Simulation summary

Measurements on unstrained CV2 (Pbcn) find a volume of 10.99 Å³/atom (diffraction). At the PBEsol level, CV2 in No. 164 (-2.4% [0001] uniaxial strain) shows a volume of 10.4 Å³ per atom. At the PBEsol level, Eu3SnZnTe5 (europium tin zinc telluride) in No. 160 (under biaxial strain of +3% in the (0001) plane) shows a volume of 31.3 Å³ per atom. According to LAK, TaNb2VN4 in Pmm2 (at 3 GPa) has a volume of 10.5 Å³ per atom. Measurements on Zr2Pd (I4/mmm) find a volume of 19.87 Å³/atom (diffraction). At the vdW-DF2 level, MoSi2-type Zr2Pd shows a volume of 21.5 Å³ per atom. According to MACE-MPA-0 (machine-learned potential), Ti4Mn2Ir4NiPtAl4 in No. 121 has a volume of 14.1 Å³ per atom. At the PET-OMat-S (machine-learned potential) level, Co3Ni4 intermetallic in No. 12 shows a volume of 10.8 Å³ per atom. According to r2SCAN, Pt2Mg3 intermetallic in No. 164 has a volume of 18.3 Å³ per atom. According to rev-vdW-DF2, WCl3Br in C2/m (at 2 GPa) has a volume of 22.3 Å³ per atom.